Formula  Space group  Case  Functional  Remark  Result  lab value
1T-TiS₂  -  uniaxial [0001] strain of -2%  r2SCAN+D3(BJ)  doubtful: the gap is so narrow that the bands may be crossed or inverted  theoretical E_gap 0.08 eV  TiS2 (P-3m1): band gap = 0.3 eV (give or take 0.1, an indirect gap, at an unstated temperature, by angle-resolved photoemission, on a nearly stoichiometric sample)
intermetallic NpCo₂  Fd-3m  -  MACE-MPA-0 (machine-learned potential)  -  ΔHf -0.10 eV per atom  -
Pt3NiGe4  Pm  -  r2SCAN+rVV10  -  ΔHf -0.43 eV per atom  -
zirconium titanium oxide Zr₃TiO₈  P-43m  -  HSE06  doubtful  reciprocal of the direction-averaged inverse hole effective mass 2.300 m0  -
intermetallic PtIn₄  Im-3m  -  PET-OMat-S (machine-learned potential)  -  compression modulus 61 GPa  -
Hg3PbTe4  Pm-3m  -  PBEsol  -  cell volume per atom 28.6 Å³/atom  -
vanadium hafnium niobium sulfide VHfNbS₆  R3  -  rev-vdW-DF2  -  ΔHf -1.27 eV per atom  -
Ag3SbO4  P-43n  -  MACE-MPA-0 (machine-learned potential)  -  cell volume per atom 16.0 Å³/atom  -
intermetallic Co₃Au₃Sn₂  Pm  uniaxial [010] strain of +2%  PBEsol  -  net magnetic moment μ 0.00 Bohr magnetons per atom  -
InAl₅P₂As₄  P3m1  external pressure of 2 GPa  LDA  -  reciprocal of the direction-averaged inverse hole effective mass 0.274 m0  -
intermetallic ScIr₂Al  Fm-3m  -  WC  -  density of electronic states g(E) within roughly 0.2 eV on either side of the Fermi level 0.073 states/eV per atom  -
sodium mercury gallium sulfide NaHg₂GaS₄  I-42m  -  HSE06  -  unit-cell parameter a 6.081 Å; unit-cell parameter c 10.64 Å; volumetric mass density 5.250 g/cm^3; average distance from each atom to its closest neighbor 2.409 Å; shortest center-to-vertex distance in the Na coordination polyhedron 2.721 Å; first-shell Na bond distance (max.) 2.721 Å  -
intermetallic Fe₅Ir  Cmmm  -  r²SCAN  -  net magnetic moment μ 2.46 Bohr magnetons per atom  -
intermetallic FePd₂Ni₅  I4/mmm  external pressure of 1.5 GPa  CHGNet 0.3.0 (machine-learned potential)  -  cell volume per atom 12.0 Å³/atom  -
intermetallic UCoAl  P-62m  under biaxial strain of +1.5% in the (0001) plane  PBEsol  -  cell volume per atom 16.2 Å³/atom  -
zinc titanium chloride ZnTiCl₆  R-3  -  PET-MAD-S 1.6 (machine-learned potential)  without LO-TO splitting  highest phonon wavenumber at q = 0 (without LO–TO splitting) 339 cm^-1  -
intermetallic VMnFeGa  P-43m  -  MACE-MPA-0 (machine-learned potential)  -  cell volume per atom 12.2 Å³/atom  -
AuRh7  Fm-3m  -  LDA+SOC  doubtful: it includes the strain energy of another functional's geometry  ΔHf 0.12 eV per atom  -
intermetallic WMo₂Ni  R-3m  -  PBEsol  -  cell volume per atom 14.5 Å³/atom  -
HgCuBrI  P3m1  -  r²SCAN  -  volumetric mass density 6.075 g/cm^3; average distance from each atom to its closest neighbor 2.594 Å; unit-cell parameter a 4.218 Å; unit-cell parameter c 8.353 Å; mean distance between the mercury site and the 4 closest atoms 3.092 Å  -
potassium niobium sulfide KNbS₃  Amm2  -  PET-OMAD-S (machine-learned potential)  -  ΔHf -1.02 eV per atom  -
thorium chromium germanide ThCr₂Ge₂  I4/mmm  external pressure of 7.5 GPa  PBEsol  -  cell volume per atom 16.8 Å³/atom  -
lutetium iron gallium carbide Lu₂FeGaC  P4/mmm  -  HSE06  without LO-TO splitting  highest phonon wavenumber at q = 0 (without LO–TO splitting) 749 cm^-1  -
CsPbInBr₅Cl  P1  external pressure of 1.5 GPa  AM05  -  effective mass of electrons 0.66 m0  -
IrPtNi4Al6  I4mm  -  r²SCAN  -  cell volume per atom 12.6 Å³/atom  -
potassium hafnium sulfide KHfS₂  R-3m  -  LDA  -  wavenumber of the lowest-lying optical phonon at the Brillouin zone centre (negative if imaginary) 120.6 cm^-1  -
In₃GaAs₂Sb₂  Pmm2  -  PET-OMat-S (machine-learned potential)  -  cell volume per atom 31.4 Å³/atom  -
platinum niobium sulfide PtNb₂S₆  P-1  C2/m site ordering  r2SCAN+D3(BJ)  -  density of electronic states g(E) within roughly 0.4 eV on either side of the Fermi level 0.415 states/eV per atom  -
magnesium mercury zinc selenide MgHg₂Zn₃Se₆  Pmm2  -  PBEsol  -  cell volume per atom 25.1 Å³/atom  -
chromium iron zinc nitride CrFe₂ZnN  P4/mmm  -  PBEsol  -  ΔHf -0.23 eV per atom  -
lead tin zinc selenide Pb₅SnZnSe₇  R3m  -  HSE06  -  theoretical E_gap 0.59 eV  -
intermetallic MnPt₄Cu₃  Pmmm  -  PBEsol  without LO-TO splitting  highest phonon wavenumber at q = 0 (without LO–TO splitting) 237 cm^-1  -